{"compound": "monoclinic GaIn3Ag3Sb", "space_group": "Pm", "method": "PET-MAD-S 1.6 (machine-learned potential)", "remark": "without LO-TO splitting", "highest Γ-point phonon frequency [cm-1]": 159}
{"compound": "AgNiP", "space_group": "Pnma", "method": "LDA", "formation energy [eV per atom]": -0.18}
{"compound": "cubic AlPdMg2", "space_group": "F-43m", "method": "GGA-PBEsol", "remark": "without LO-TO splitting", "highest Γ-point phonon frequency [cm-1]": 317}
{"compound": "CsSrAl7Ge", "space_group": "P4mm", "method": "GGA-PBEsol", "remark": "doubtful", "density of states within about 0.2 eV of the Fermi energy [states/eV per atom]": 0.308}
{"compound": "monoclinic MoSnS4", "space_group": "Cm", "method": "LDA", "formation energy [eV per atom]": -0.48}
{"compound": "trigonal Fe5CuSe6", "space_group": "P-3m1", "method": "RPBE", "density of states within about 0.4 eV of the Fermi energy [states/eV per atom]": 0.929, "spin polarisation of the electronic states near the Fermi level [%]": -16.77, "largest atomic spin magnetic moment [Bohr magnetons]": 2.241}
{"compound": "monoclinic AlCr3Li4O8", "space_group": "C2", "method": "PBE+U", "a-axis lattice constant [Å]": 10.25, "length of lattice vector b [Å]": 5.842, "lattice constant c [Å]": 5.073, "β (conventional cell) [°]": 109.3}
{"compound": "rhombohedral CrInCa3O6", "space_group": "R-3c", "method": "PBE+U", "magnetic moment [μB per atom]": 0.00}
{"compound": "tetragonal CuRbTe", "space_group": "P4/nmm", "system": "+0.5% biaxial strain in the (001) plane", "method": "GGA-PBE", "wavenumber of the lowest-lying optical phonon at the Brillouin zone centre (negative if imaginary) [cm-1]": -25.50}
{"compound": "rhombohedral PZT 50/50", "space_group": "R3m", "method": "r²SCAN", "computed band gap [eV]": 3.00}
{"compound": "LiInO2", "space_group": "I41/amd", "system": "-1.2% biaxial strain in the (001) plane", "method": "HSE06@PBE", "computed band gap [eV]": 3.29, "measured": "unstrained LiInO2 (tetragonal, I41/amd): band gap = 4.0 eV (powder, UV-vis diffuse reflectance)"}
{"compound": "trigonal AlBN2", "space_group": "P3m1", "method": "GW (G₀W₀@PBE)", "computed band gap [eV]": 5.57}
{"compound": "hexagonal TaTiSi2", "space_group": "P-6m2", "method": "PET-OMAD-S (machine-learned potential)", "V/N [Å³/atom]": 15.1}
{"compound": "monoclinic PdCo2HfSi4", "space_group": "Pm", "system": "-2.25% biaxial strain in the (010) plane", "method": "GGA-PBEsol", "density of states within about 0.2 eV of the Fermi energy [states/eV per atom]": 0.487}
{"compound": "trigonal ZnCdNCl", "space_group": "P3m1", "method": "PBE+D3(BJ)", "remark": "doubtful", "single-crystal elastic constant C44 [GPa]": 1.95, "isotropic Poisson ratio (VRH)": 0.451}
{"compound": "SnGe2Si3N8", "space_group": "Pm", "system": "+1.2% biaxial strain in the (010) plane", "method": "HSE06@PBE", "computed minimum direct energy gap [eV]": 3.518}
{"compound": "MoWO6", "system": "isolated sheet", "method": "GGA-PBE", "remark": "doubtful", "E_vac − E_VBM [eV]": 8.38}
{"compound": "tetragonal perovskite lead titanate", "method": "LDA", "remark": "doubtful: it relaxed to a cell whose proportions differ from the given one's by over 8%", "V/N [Å³/atom]": 12.1, "measured": "volume = 12.66 Å³/atom (90 K, diffraction)"}
{"compound": "monoclinic SnVS4", "space_group": "P2/m", "system": "+1.6% uniaxial strain along [001], other dimensions held", "method": "PBE+D3(BJ)", "⟨d_NN⟩ [Å]": 2.414, "smallest first-neighbour distance of vanadium [Å]": 2.376, "d_max from V to its first coordination shell [Å]": 2.395}
{"compound": "monoclinic AlGa4PAs4", "space_group": "Cm", "system": "+2.25% biaxial strain in the (001) plane", "method": "GGA-PBEsol", "d_max from Al to its first coordination shell [Å]": 2.480, "ε_⊥ (normal to the (001) plane) [%]": -1.636}
{"compound": "10H-SiC", "space_group": "P3m1", "system": "at 5 GPa", "method": "GFN1-xTB (tight binding)", "directionally averaged hole effective mass (harmonic mean) [m₀]": 1.047, "measured": "SiC (α, P63mc) at ambient pressure: hole mass = 1 m_e (weighted average)"}
{"compound": "NbZrSnS6", "space_group": "P3m1", "method": "SCAN", "remark": "doubtful: it includes the strain energy of another functional's geometry", "formation energy [eV per atom]": -0.85}
{"compound": "cubic barium stannate", "system": "+1% uniaxial strain along [111], other dimensions held", "method": "GGA-PBEsol", "⟨d_NN⟩ [Å]": 2.240, "smallest first-neighbour distance of barium [Å]": 2.919, "d_max from Ba to its first coordination shell [Å]": 2.938}
{"compound": "AgCuRu", "space_group": "P3m1", "method": "LAK", "density of states within about 0.2 eV of the Fermi energy [states/eV per atom]": 0.788, "mean Fermi speed [10⁵ m/s]": 4.150}
{"compound": "tetragonal GaAu2", "space_group": "I4/mmm", "method": "rev-vdW-DF2", "V/N [Å³/atom]": 17.3, "measured": "GaAu2 (Cmc21): volume = 16.81 Å³/atom (diffraction)"}
{"compound": "Mo3WS8", "space_group": "Pmm2", "system": "+1.6% biaxial strain in the (010) plane", "method": "CHGNet 0.3.0+D3(BJ) (machine-learned potential)", "V/N [Å³/atom]": 17.8}
{"compound": "Pb2GeSiO8", "space_group": "Pmmm", "method": "r²SCAN", "remark": "doubtful: it includes the strain energy of another functional's geometry", "formation energy [eV per atom]": -1.53}
{"compound": "trigonal Al2PAs", "space_group": "P3m1", "method": "PET-OMAD-S (machine-learned potential)", "single-crystal elastic constant C44 [GPa]": 31.26, "isotropic Poisson ratio (VRH)": 0.282, "empirically estimated Vickers hardness [GPa]": 5.705, "longitudinal acoustic velocity (polycrystalline average) [km s⁻¹]": 6.372, "polycrystalline transverse sound velocity [km s⁻¹]": 3.510, "elastic-constant Debye temperature T_D [K]": 417.9}
{"compound": "monoclinic Ni2MnZr", "space_group": "Pm", "system": "on the lattice of ZrTiNi2", "method": "AM05", "magnetic moment [μB per atom]": 0.94}
{"compound": "tetragonal AuNaCs2Cl6", "space_group": "I4/mmm", "system": "at 1.5 GPa", "method": "GGA-PBE", "average electron effective mass [m₀]": 1.31}
{"compound": "rutile GeO2", "space_group": "P42/mnm", "system": "at 5 GPa", "method": "r²SCAN", "Hill shear modulus [GPa]": 153.2, "Young's modulus (Voigt–Reuss–Hill average) [GPa]": 388.3, "single-crystal elastic constant C11 [GPa]": 356.4, "single-crystal elastic constant C12 [GPa]": 223.2, "single-crystal elastic constant C13 [GPa]": 196.6, "measured": "GeO2 (rutile structure, P42/mnm) at ambient pressure: C11 = 337.2 GPa (298 K), C12 = 188.2 GPa (298 K), C13 = 187.4 GPa (298 K); GeO2 (tetragonal, P42/mnm) at ambient pressure: shear modulus = 150 GPa (isotropic average), Young's modulus = 378 GPa (isotropic average)"}
{"compound": "monoclinic AuCoGd3", "space_group": "C2/m", "method": "PBE+U", "largest atomic spin magnetic moment [Bohr magnetons]": 7.090}